Calculated properties

1. tetragonal RhCu2In (P4/mmm, #123), [001] axis strained uniaxially by +1.2%: HSE06 hybrid DFT mean atomic volume 14.5 Å³/atom
2. trigonal CsSnGaCl6 (P312, #149): MACE-MPA-0+D3(BJ) (machine-learned potential) mean atomic volume 34.7 Å³/atom
3. SrAg5 (F-43m), at 1.5 GPa: r2SCAN meta-GGA mean atomic volume 20.4 Å³/atom; vs measured: SrAg5 (P6/mmm) at ambient pressure: volume = 21.47 Å³/atom (diffraction)
4. rhombohedral Cu3SbTe3S (R3m, #160): SevenNet-0 (machine-learned potential) mean atomic volume 26.4 Å³/atom